compound & symmetry & theory & cell volume per atom [Å3/atom] & expt. \\
\hline
B1 lead(II) sulfide & - & MACE-MPA-0 (machine-learned potential) & 27 & volume 25.91 Å³/atom (150 K, diffraction) \\
Mg3ZnS4 & P-6m2 & DFT (PBEsol) & 20 & - \\